Hf₃Ta₂NbC₆ in C2/m, +1% (001) biaxial strain by PET-MAD-S 1.6 (machine-learned potential) => strain energy per atom 3.213 meV/atom, average of the two in-plane principal stresses (tension taken as positive) 4.376 GPa
T′-Nd₂CuO₄ in I4/mmm by PBE => net spin moment 0.8 μB/atom
VSeTe, 2D slab by PBE (remark: doubtful) => electron affinity χ 5.2 eV
In₂PAs in P4̄m2 by GFN1-xTB (tight binding) => G_Hill 18.88 GPa, Young's modulus E in the Hill approximation 51.28 GPa, single-crystal elastic constant C11 90.84 GPa, single-crystal elastic constant C12 39.24 GPa, single-crystal elastic constant C13 51.47 GPa, single-crystal elastic constant C33 77.01 GPa
vacancy-ordered double perovskite Rb₂SnCl₆ by HSE06@PBE => calculated direct gap E_g,dir 3.827 eV; vs measured: optical gap 4.42 eV (powder, diffuse reflectance)
Ag2SnV3O8 in Cc by PBE+U => ΔH_f -1.8 eV/atom
KVH₃ in Pm3̄m by r2SCAN => calculated E_gap 2.5 eV
LuYIn₄Ga₂ in Pmm2, +3% (001) biaxial strain by PBEsol => maximum distance from Y to its first-shell neighbors 3.212 angstrom, (001) out-of-plane strain -2.287 %
Fe₂Ni in I4/mmm, initial structure: Fmmm by MEAM (force field) => V/N 12 Å³/atom
AgFeInF₆ in P321 by r2SCAN => maximum site-projected spin moment 3.730 Bohr magnetons
Sr₃VO₄ in Pm3̄m by PBEsol => m_h* (harmonic average over directions) 3.858 m_e, G_Hill 65.97 GPa, Young's modulus E in the Hill approximation 164.2 GPa, highest Γ-point phonon frequency of the simulation cell 470.9 cm^-1, polycrystalline Poisson's ratio ν (Hill average) 0.245, aggregate compressional wave velocity V_P 6.118 km/s
CrWN₂ in Pmm2 by PBE (remark: doubtful) => lattice constant a 2.763 angstrom, cell length b 2.797 angstrom, lattice parameter c 4.817 angstrom, density 11.77 g/cm3, mean NN distance 2.111 angstrom, shortest bond length from N to its first coordination sphere 2.095 angstrom
BaMoP2O8 in C2/m, -0.8% biaxial strain in the (001) plane by PBEsol => calculated E_gap 0.0 eV
zinc-blende InSb in F-43m by r2SCAN => empirically predicted hardness H_V 3.357 GPa, aggregate compressional wave velocity V_P 3.603 km/s, isotropic aggregate V_S 1.996 km/s, Debye temperature from elastic constants 202.0 K; vs measured: microindentation hardness 225 kgf/mm², longitudinal speed of sound 3.66 km/s (298 K), transverse speed of sound 1.91 km/s (293 K), Debye temperature 205 K (from elastic constants, ultrasonic elastic constants at low temperature)
TaTi₂C₂Si in P6̄m2 by LDA (remark: doubtful: the average over energy may be far from the value at the Fermi level itself, and can even change the other way) => density of states within about 0.4 eV of the Fermi energy 0.355 states/eV per atom
SrMn₂O₃ in Cmmm by PBEsol => calculated E_gap 0.0 eV
NiAs-type CrTe by MS2 => density of states within about 0.2 eV of the Fermi energy 0.597 states/eV per atom, DOS spin polarization near E_F 40.88 %, maximum site-projected spin moment 3.532 Bohr magnetons; vs measured: ordered moment 2.45 μB (NiAs type, for Cr)
alpha-CsCl in Pm3̄m by r2SCAN+rVV10 => V/N 34 Å³/atom; vs measured: volume 35.04 Å³/atom (diffraction)
TaNbP₂ in Pmm2, uniaxially strained by +0.5% along [100] by LDA => V/N 15 Å³/atom
NaFeO₂ in C2/m by PBE => maximum site-projected spin moment 3.808 Bohr magnetons; vs measured: NaFeO2 (β, Pna21): ordered moment 4.2 μB (for Fe, 290 K)
Ga4In3Sb7 in R3m by PET-OMat-S (machine-learned potential) (remark: without LO-TO splitting) => highest-frequency Γ mode without LO–TO splitting 204 cm^-1
Fe₂CoNi in P4/mmm, -0.5% (001) biaxial strain by PBE => lattice constant a 2.877 angstrom, density 8.267 g/cm3, mean NN distance 2.462 angstrom, shortest bond length from Co to its first coordination sphere 2.459 angstrom, maximum distance from Co to its first-shell neighbors 2.877 angstrom
PbHgS₂ in R3m, at 6 GPa by PBE+D3(BJ) => V/N 22 Å³/atom
SiSn in C2/c, (001)-plane biaxial strain: +1%, cell clamped out of plane by MACE-MPA-0 (machine-learned potential) => strain energy per atom 2.133 meV/atom, average of the two in-plane principal stresses (tension taken as positive) 1.222 GPa